Computed values

At the r²SCAN level, triclinic ZnZrPbO5 (P-1) shows a V/N of 12.9 Å3/atom. According to SG4, orthorhombic LaTaSe4 (Cmc21) has a V/N of 24.7 Å3/atom. According to GGA-PBEsol, orthorhombic WO3 (Pbcn) (at 6 gigapascals) has a V/N of 12.3 Å3/atom. Experiment gives WO3 (P21/c) at ambient pressure a volume of 13.22 Å³/atom (diffraction). According to MS1, monoclinic Ba2SrCaO4 (P2/m) has a V/N of 18.5 Å3/atom. According to r²SCAN, rhombohedral Ag6TeSe6 (R-3m) has a V/N of 24.0 Å3/atom. At the GGA-PBEsol level, cubic LiMgPtAs (F-43m) shows a V/N of 15.1 Å3/atom. According to r²SCAN, tetragonal La6MnZnN2 (I4/mmm) ((110) in-plane biaxial strain of -2.4%) (remark: doubtful) has a V/N of 24.4 Å3/atom. At the LDA level, orthorhombic KLi2F3 (Immm) shows a V/N of 10.8 Å3/atom.